Calculated properties

At the DFT-PBEsol level, stannite-type CuMn2InSe4 (-1.5% (001) biaxial strain) shows a volume of 23 Å³/atom.

At the DFT-PBEsol level, SrLaAuGa (F-43m) shows a formation energy of -0.6 eV/atom.

According to r2SCAN+D3(BJ)-ATM, SnHfSi2O7 (C2) (remark: doubtful) has a hole mass (harmonic mean over directions) of 1.906 m_e.

According to DFT-PBEsol, lanthanum phosphate (LaPO4) (I4_1/a) has a formation energy of -3.1 eV/atom. Experimentally, LaPO4 (monoclinic, P21/c) has a formation enthalpy of -1912.5 kJ/mol (298 K).

According to DFT-PBEsol, TiPb2O6 (P-31m) has a volume of 12 Å³/atom.

At the TM level, HfRu2Si2 (I4/mmm) shows a calculated band gap of 0.0 eV.

According to DFT-PBEsol, MgAlGaO4 (Imma) has a volume of 10 Å³/atom.

According to BEEF-vdW, AuAsS2 (Pm) has a mean electron effective mass of 0.38 m_e.

At the DFT-r2SCAN level, Pb4GeSn3 (Cmm2) (+1.2% uniaxial strain along [001]) shows a volume of 37 Å³/atom.

At the PET-OMAD-S (machine-learned potential) level, Mg5SSe4 (Immm) (at 6 GPa) shows a mean lattice thermal conductivity at 300 K of 10.50 W/(m K) and a mean lattice thermal conductivity at 300 K with a single isotope of each element of 10.84 W/(m K).

At the DFT-PBEsol level, L12 Pt3Ag (Pm-3m) (+1% uniaxial strain along [110]) (remark: doubtful) shows a density of states within about 0.2 eV of the Fermi level of 0.916 states/eV per atom.

At the DFT-PBEsol level, CaYAuTe3 (Cmcm) shows a calculated band gap of 0.4 eV.

According to DFT-HSE06, ordered Sc0.6In0.4N (Immm) has a calculated smallest direct gap of 2.304 eV.

At the DFT-HSE06 level, Sn3PbS8 (P422) shows a density of states within about 0.4 eV of the Fermi level of 0.025 states/eV per atom.

According to DFT-PBEsol, Cs2PoBr6 (Fm-3m) has a volume of 37 Å³/atom. Measurements on it find a volume of 36.87 Å³/atom (diffraction).

According to DFT-HSE06, LiAg3HfSe4 (P-43m) has a mean electron effective mass of 0.30 m_e.